DFT results

Crystal; Space group; Case; expt.; Functional; Remark; Result
Pt₄AuCu; No. 123; -; -; DFT-PBEsol; -; room-temperature resistivity 12 μΩ cm
CuAl; No. 131; -; -; DFT (LDA); doubtful; electronic DOS in a window of about ±0.2 eV centered on the Fermi energy 0.251 states/eV per atom
Ag₂HgGeS₂Te₂; No. 5; -4.5% axial strain along [010] at fixed cross-section; -; DFT-r2SCAN; -; lowest zone-centre optic mode frequency (negative when imaginary) 23.39 cm⁻¹
Ag2InGaSe4; I-4; -; -; DFT-HSE06; -; volume 27 Å3/atom
TiHfTaGe₆; No. 3; -; -; optPBE-vdW; -; calculated electronic band gap 0.0 eV
Rb₂Cu₂SSe; No. 38; -; -; DFT-r2SCAN; -; "lowest zone-centre optic mode frequency (negative when imaginary) 31.57 cm⁻¹; mean electronic dielectric constant ε∞ 4.034; static refractive index n(0) averaged over directions 2.008"
MgO; No. 136; uniaxial [110] strain of -1%; unstrained MgO (Fm-3m): band gap = 7.77 eV; SCAN+rVV10; -; calculated electronic band gap 4.1 eV
ZnO; No. 216; uniaxial [110] strain of -2.4%; unstrained ZnO (P63mc): volume = 11.90 Å³/atom (298 K, diffraction); DFT-r2SCAN; -; volume 12 Å3/atom
HgAl2; Fm-3m; -; -; PET-OMat-S (machine-learned potential); -; lowest zone-centre optic mode frequency (negative when imaginary) 195.2 cm⁻¹
HfZrMoIr; P4mm; -; -; MACE-MPA-0 (machine-learned potential); -; "elastic constant C44 60.06 GPa; Poisson's ratio (Voigt–Reuss–Hill average) 0.327; longitudinal wave speed cL in a polycrystal 4.616 km/s; transverse wave speed cT in a polycrystalline solid 2.341 km/s; Debye characteristic temperature from elastic data 297.5 K"
BiAlSb₂S₆; No. 160; -; -; M08-HX; -; calculated lowest direct bandgap 3.237 eV
V₄Si₃Ge; No. 146; -; -; rMGGAC; doubtful: the run may have ended in a false, metastable or unconverged electronic or spin state; electronic DOS in a window of about ±0.4 eV centered on the Fermi energy 0.529 states/eV per atom
Sr₆GeO₈; No. 225; -; -; DFT-PBEsol; -; volume 16 Å3/atom
Cu₃PS₄; No. 215; -; Cu3PS4 (Pmn21): highest zone-centre phonon = 539 cm⁻¹ (298 K, A' mode, IR and Raman); DFT-r2SCAN; without LO-TO splitting; highest-frequency Γ mode without LO–TO splitting 435 cm⁻¹
HP1-SiS₂; -; at 4 GPa; -; DFT (LDA); -; calculated electronic band gap 1.9 eV
SnGe₅C₂; No. 160; -; -; DFT-PBEsol; -; formation energy 0.5 eV/atom
Cs₂K₂Mg₄SbAs₃; No. 107; +0.75% (001) biaxial strain; -; DD-r2SCANH; -; calculated lowest direct bandgap 2.180 eV
MgZn₃Se₃Te; No. 8; -; -; DFT-PBEsol; doubtful; "mean electronic dielectric constant ε∞ 7.069; static refractive index n(0) averaged over directions 2.659"
PdCuAl₂; No. 225; -; -; DFT (LDA); without LO-TO splitting; highest-frequency Γ mode without LO–TO splitting 292 cm⁻¹
NiPt2Au9; C2/m; +1.5% biaxial strain in the (001) plane; -; PET-OMat-S (machine-learned potential); -; volume 17 Å3/atom
famatinite Cu3SbS4; I-42m; -; a = 5.38 Å (X-ray powder photographs), density = 4.687 g/cm³ (famatinite, 299 K, X-ray density); DFT-r2SCAN; -; "unit cell dimension a 5.370 Å; unit cell dimension c 10.74 Å; density ρ 4.723 g cm⁻³; average nearest-neighbor distance ⟨dNN⟩ 2.307 Å; shortest bond length from Cu to its first coordination sphere 2.287 Å; longest Cu–X distance (X = first-shell neighbor) 2.297 Å"
LaRhP; I41md; -0.8% uniaxial strain along [110]; -; MACE-MPA-0 (machine-learned potential); -; lowest zone-centre optic mode frequency (negative when imaginary) 65.31 cm⁻¹
MnBiSbO₆; No. 149; -; -; DFT (LDA); doubtful; formation energy -1.5 eV/atom
K3NbO4; I4/mmm; -; -; DFT (LDA); doubtful; hole effective mass mh* harmonically averaged over directions 0.601 m0